Simulation summary

Task: estimate the PET-MAD-S 1.6 (machine-learned potential) result for orthorhombic Ta8Pt in Fmmm, orthorhombic (remark: without LO-TO splitting).
Answer: maximum zone-center phonon frequency (no LO-TO splitting) 169 1/cm

Q: What does MACE-MPA-0 (machine-learned potential) give for tetragonal IrRh4In5 in P4/mmm, tetragonal?
A: The average volume per atom is 17.0 Å^3/atom.

Q: What does PBEsol+SOC give for a neutral Ga interstitial in Ni6ZnGa8 in R-3 (30-atom cell)?
A: The electronic DOS in a window of about ±0.4 eV centered on the Fermi energy is 0.283 states/eV per atom.

Task: estimate the GGA-PBEsol result for vanadium replacing Cr in alpha-TiCr2 (on 1 of 16 sublattice sites).
Answer: substitutional energy 0.13 eV

Task: estimate the HSE12 result for As substituting for N in Al2NP in Pmc21 (1 in 16).
Answer: calculated max. energy gap near EF 1.740 eV and calculated gap between the highest occupied and lowest unoccupied levels 1.740 eV

Task: estimate the HSE06 result for UCdO4 in Cmmm.
Answer: unit-cell edge length a 6.878 angstrom, b-axis length 7.054 angstrom, c-axis length 3.511 angstrom, mass per unit volume 8.079 g/cm3, mean nearest-neighbor separation 2.053 angstrom and minimum nearest-neighbour distance 1.909 angstrom
Experimentally, it has a = 6.849 Å (X-ray powder diffraction, on the paper's own axes).

Q: What does r²SCAN+rVV10 give for neutral Co on the Ni site (next to 2 Co, 6 Fe and 4 Ni) in orthorhombic Fe2CoNi3 in Cmmm, orthorhombic (calculated in a cell of 36 atoms)?
A: The electronic DOS in a window of about ±0.4 eV centered on the Fermi energy is 0.554 states/eV per atom, the spin polarisation of the electronic states near the Fermi level is -53.98 %, the total spin moment per cell is 59.08 μB and the maximum spin magnetic moment on a single atom is 3.044 μB.

Task: estimate the HSE06 result for the (11-20) face of rhombohedral HgSbAs in R3m, rhombohedral (slab thickness = 7.8 Å).
Answer: calculated energy gap 1.21 eV

Q: What does LDA give for Cl substituting for Se (site 2 of 2) in Zn4SSeTe2 in R3m (1 in 6) (remark: doubtful: it includes the strain energy of another functional's geometry)?
A: The substitutional energy is 0.90 eV.

Q: What does GGA-PBEsol give for ScPtAgZn in F-43m?
A: The calculated energy gap is 0.00 eV.

Q: What does HSE06+D3 give for a 2D form of orthorhombic CaO4Cl2 in Ccce, orthorhombic (2-layer slab)?
A: The energy of cleavage is 0.20 J/m^2.

Task: estimate the r²SCAN result for a neutral vacant Ga site in trigonal Sc3NiGa3Si2 in P31m, trigonal (calculated in a cell of 27 atoms).
Answer: avg. 1NN radial relaxation around the defect (+ outward, − inward) -0.025 angstrom and greatest distance moved by any host atom 0.149 angstrom